* MgInAlF6(11-20) surface (P312, no. 149), top layer F, then F and F, from the bulk band edges: DFT (r2SCAN) ionization energy 6.6 eV
* AuCu3-type YSn3(111) surface (Pm-3m, no. 221), top layer YSn3, then YSn3: DFT (r2SCAN) work function 3.9 eV
* Na2ZnB6O11(110) surface (C2/c, no. 15), top layer O, then Na, O, B, BO and NaBO2, from the bulk band edges: hybrid DFT (HSE06) ionization energy 7.3 eV
* Sr2GaSbO6 (Fm-3m), (110) surface, ending in half a plane of O over Sr2GaSbO2: DFT (r2SCAN) surface energy 1.5 J m⁻²
* B-ditantalum pentoxide(100) surface (C2/c, no. 15), top layer O, then Ta: DFT (r2SCAN) shift of the outer O atoms toward the vacuum, relative to the slab midplane 0.04 Å
* Fe2VSi (Fm-3m): DFT (r2SCAN) volume 11 Å^3/atom; vs observed: volume = 11.15 Å³/atom (diffraction)
* Cd3BeS4 (P-43m, no. 215), gadolinium-for-cadmium substitution (Gd_Cd): hybrid DFT (HSE06) (remark: 4f levels left out) (+1/0) CTL above the VBM 2.72 eV, (+1/0) CTL below the CBM 0.04 eV
* LT-TiPtGe, arsenic-for-germanium substitution (As_Ge), optimal growth conditions for forming the defect: r2SCAN with HSE06 band edges (remark: further charges may be stable) ΔH_f (E_F = E_VBM + E_g/2) 0.13 eV
* discandium trisulfide(001) surface (Fddd, no. 70), top layer ScS2, then Sc2S2, from the bulk band edges: DFT (r2SCAN) electron affinity (EA) 4.2 eV
* CaMnIrGe2(103) surface (I-4m2, no. 119), top layer a half layer of Mn, then Ge: DFT (r2SCAN) work function 3.7 eV
* MgMo0.25Cr0.75O4 (C2/m), random alloy: hybrid DFT (HSE06) calculated band-gap energy (incl. SOC) 3.85 eV, calculated band-gap bowing 1.55 eV
* Mo6Co7 mu phase(01-12) surface, top layer Mo2Co2, then Co: DFT (r2SCAN) surface energy 2.8 J m⁻²